Computed values

r2SCAN+rVV10 shifted to the HSE06 gap run on GeS2F12 in Pnnm, #58 finished: refractive index at long wavelengths = 1.48, electronic permittivity = 2.19, refractive index at 589 nm = 1.49, birefringence at long wavelengths = 0.046, birefringence at 589 nm = 0.049, Abbe number = 57
r²SCAN run on Cs2V2O6·H2O in Pbcm, #57 finished: volume = 18.0 Å³ per atom [expt.: volume = 18.03 Å³/atom (diffraction)]
r²SCAN run on Y2ZrRu3 in Cmmm, #65 finished: wavelength (dip in reflectance) = 450 nm, reflectance (dip in reflectance) = 38 %
r²SCAN run on Mg4Zn in I4/m, #87 finished: mean Bader basin volume (Mg) = 16.2 Å³, mean Bader basin volume (Zn) = 38.0 Å³
r2SCAN+rVV10 shifted to the HSE06 gap run on CsRbSnSe2S in C2/m finished: onset of direct absorption at 1 per μm = 3.14 eV, theoretical onset above band gap = 0.22 eV, onset of direct absorption at 10 per μm = 3.58 eV, direct absorption at 589 nm = 0.00 per μm, efficiency of an ideal solar cell 0.5 μm thick by direct absorption = 3.0 %
r²SCAN run on YSc3Zr2 in Cmcm, #63 finished: states at the Fermi level per eV per atom of its element (Y 4d) = 1.10, states at the Fermi level per eV per atom of its element (Sc 3d) = 1.18, states at the Fermi level per eV per atom of its element (Zr 4d) = 0.98
r²SCAN run on NiRh3As2 in Ibam, #72 finished: mean interband ε2 from 800 to 2500 nm = 25
r²SCAN run on HgInSI in P3m1, #156 finished: r2SCAN gap without the coupling = 1.11 eV
r²SCAN run on CsOsF6 (caesium hexafluoroosmate(V)) in R-3m, #166 finished: formation energy = -2.43 eV per atom
r²SCAN run on La3Ni2In4 in C2/m, #12 (remark: metallic, and in good metals electrons carry most of the heat) finished: bulk over shear modulus = 2.33, longitudinal sound speed = 3.74 km/s, transverse sound speed = 1.95 km/s, mean sound speed = 2.18 km/s, Debye temperature = 222 K, minimum lattice thermal conductivity = 0.49 W/(m K)
r²SCAN run on Ba2AgAl4Ge3 in P-4m2, #115 finished: electrons per atom (filled shells, Ba 5p) = 5.9, band centre from the Fermi level (filled shells, Ba 5p) = -13.99 eV, electrons per atom (filled shells, Ag 4d) = 9.8, band centre from the Fermi level (filled shells, Ag 4d) = -5.51 eV, electrons per atom (filled shells, Al 3p) = 2.2, band centre from the Fermi level (filled shells, Al 3p) = -3.94 eV
r²SCAN run on Sc2IrGa5 in I4/mmm, #139 finished: nearest neighbours (Ga–Ga) = 2.83 Å, nearest neighbours (Sc–Ga) = 2.83 Å, nearest neighbours (Sc–Ir) = 2.83 Å
r2SCAN+U run on Ni3OF5 in P1, #1 finished: elastic constant (C45) = 18.5 GPa, elastic constant (C46) = 5.2 GPa, elastic constant (C56) = 16.0 GPa
HSE run on MnFe2F6 in P42/mnm, #136 finished: theoretical least direct gap = 3.61 eV
r²SCAN run on Rb3VO(CO3)(O2)2 in Cm, #8 finished: electrons per atom (filled shells, Rb 4p) = 6.0, band centre from the valence band top (filled shells, Rb 4p) = -9.62 eV, electrons per atom (filled shells, V 3d) = 2.9, band centre from the valence band top (filled shells, V 3d) = -3.53 eV, electrons per atom (filled shells, C 2p) = 1.4, band centre from the valence band top (filled shells, C 2p) = -6.30 eV
r²SCAN run on ScZrAg in C2/m, #12 finished: nearest neighbours (Zr–Zr) = 2.85 Å, nearest neighbours (Sc–Ag) = 2.92 Å